Benchmark for NASICON-type Na3Sc2(PO4)3 (Cc)

Volume. Calculations give 12.76 Å³/atom with HSE06 and 13.07 Å³/atom with r2SCAN. In the lab it is 13.03 Å³/atom (diffraction).